compound & space group & case & experiment & functional & average volume per atom [A^3/atom] \\
\hline
W3NbS7Se & P3m1 & - & - & rev-vdW-DF2 & 18.6 \\
epsilon-Ti2N & P4_2/mnm & - & volume 12.37 Å³/atom (diffraction) & LDA & 11.8 \\
rock-salt HfN & Fm-3m & - & volume 11.53 Å³/atom (diffraction) & optB88-vdW & 11.6 \\
CsHSO4 & P21/c & -0.5% biaxial strain in the (100) plane & unstrained CsHSO4 (P21/c): volume 16.35 Å³/atom (diffraction) & PBE+D3(BJ) & 15.8 \\